At the r²SCAN+U level, BaMgVF6 [P2/m] shows an average volume per atom of 13.5 Å³ per atom.

At the r²SCAN level, Co4BaN2 [P-1] shows an average volume per atom of 14.3 Å³ per atom.

At the r²SCAN level, AlGaIn2As4 [I-4] shows an average volume per atom of 25.4 Å³ per atom.

At the r²SCAN level, HfFe4Al8 [I4/mmm] shows an average volume per atom of 14.0 Å³ per atom.

According to r²SCAN, Ta3Pt4C [P-1] has an average volume per atom of 14.9 Å³ per atom.

At the r²SCAN level, HgAg5Ti [P4/nmm] shows an average volume per atom of 17.7 Å³ per atom.

According to r²SCAN, Mg5Fe3H20 [Cm] has an average volume per atom of 7.1 Å³ per atom.

At the r²SCAN level, fergusonite NbLaO4 [C2/c] shows an average volume per atom of 14.0 Å³ per atom. When NbLaO4 (C2/c) is measured, the volume is 13.95 Å³/atom (diffraction).